Simulation summary

formula	symmetry	case	theory	remark	E<sub>vac</sub> − E<sub>CBM</sub> [eV]	lab value
YCuO<sub>3</sub> (010) surface	Pbcm	6.1 Å thick film	r²SCAN+rVV10	-	4.87	-
SrPbSe2	P4/mmm	(110) surface, 18.4 Å film	PBEsol	-	3.18	-
germanium monosulfide	P3m1	freestanding sheet, 3-layer-thick film	LDA	doubtful	5.71	GeS (Pnma): electron affinity 4.11 eV (photoemission ionisation energy minus band gap)
InSb3S6	Cmc21	sheet, 2 layers	LDA	-	4.69	-
ScSeS (010) surface	P-1	9.6 Å thick film	HSE06	-	3.73	-
wolframite-type MgMoO4	P2/c	(010) surface, 11.4 Å film	PBEsol	-	4.08	-
potassium tantalate (11-20) surface	R-3	5.4 Å thick film	PBEsol	-	1.75	-
ZnAlNO (100) surface	Pca2<sub>1</sub>	8.2 Å thick film	r²SCAN	-	3.46	-
Na<sub>3</sub>Sr<sub>3</sub>Sb<sub>2</sub>Bi	-	(10-10) surface slab, roughly 14 angstroms thick, using the ordered phase's crystallographic axes, outermost strontium atoms replaced by barium	PBEsol	-	2.03	-
In<sub>5</sub>NP<sub>4</sub> (11-20) surface	R3m	8.1 Å thick film	HSE06	-	4.17	-
Cs<sub>2</sub>TeCl<sub>4</sub>Br<sub>2</sub> (100) surface	I4/mmm	7.5 Å thick film	HISS	-	3.38	-
Fr<sub>2</sub>Se<sub>3</sub> (110) surface	Cmc2<sub>1</sub>	19.5 Å thick film	TASK	-	1.75	-
In3Ga2AsSb4	Cm	(010) surface, 4.4 Å film	PBEsol+D3(BJ)	-	3.60	-
Sb2OS2	Cmc21	(110) surface, 14.8 Å film	HSEsol	-	3.90	-
CaMgS<sub>2</sub> (001) surface	Cmcm	10.9 Å thick film	HISS	-	1.50	-
HgSb<sub>2</sub> (110) surface	I4<sub>1</sub>/amd	8.2 Å thick film	rMS-RPBEl	-	3.73	-